DFT results

Calculations on In$_5$BN$_5$Sb [#8] with SevenNet-0 (machine-learned potential) (remark: without LO-TO splitting) yield a highest optical phonon frequency at Γ of 826 cm⁻¹.
With MACE-MPA-0 (machine-learned potential), we obtain for ScNb$_2$O$_6$ [#2] (remark: without LO-TO splitting) a highest optical phonon frequency at Γ of 664 cm⁻¹.
Calculations on In5As4Sb [R-3m] with PET-OMAD-S (machine-learned potential) (remark: without LO-TO splitting) yield a highest optical phonon frequency at Γ of 139 cm⁻¹.
Calculations on MgCdZn$_4$Se$_6$ [#156] with DFT-r2SCAN (remark: without LO-TO splitting) yield a highest optical phonon frequency at Γ of 325 cm⁻¹.
Calculations on CaCrIrGe$_2$ [#119] with DFT (LDA) (remark: without LO-TO splitting) yield a highest optical phonon frequency at Γ of 286 cm⁻¹.
Calculations on C$_3$H$_5$N$_5$ [#14] with rVV10 (remark: without LO-TO splitting) yield a highest optical phonon frequency at Γ of 3188 cm⁻¹.
With DFT-r2SCAN, we obtain for FeSnAl [#107] (remark: without LO-TO splitting) a highest optical phonon frequency at Γ of 365 cm⁻¹.
With DFT-HSE06, we obtain for Mg$_2$Y$_6$N [#225] (remark: without LO-TO splitting) a highest optical phonon frequency at Γ of 320 cm⁻¹.
Calculations on Mg$_4$Ta$_2$O$_9$ [#147] with MACE-MPA-0 (machine-learned potential) (remark: doubtful; without LO-TO splitting) yield a highest optical phonon frequency at Γ of 893 cm⁻¹. As measured, Mg4Ta2O9 (P-3c1) has a highest zone-centre phonon of 823 cm⁻¹ (powder, 84 K, Raman scattering).
With DFT-r2SCAN, we obtain for NaSrSbCl$_6$ [#149] (remark: without LO-TO splitting) a highest optical phonon frequency at Γ of 241 cm⁻¹.
Calculations on TaCo$_2$ [#227] (constrained to the PuCo$_2$ lattice) with DFT-PBEsol (remark: without LO-TO splitting) yield a highest optical phonon frequency at Γ of 281 cm⁻¹.
Calculations on WCuNi6 [P4/mmm] with DFT-PBEsol (remark: without LO-TO splitting) yield a highest optical phonon frequency at Γ of 283 cm⁻¹.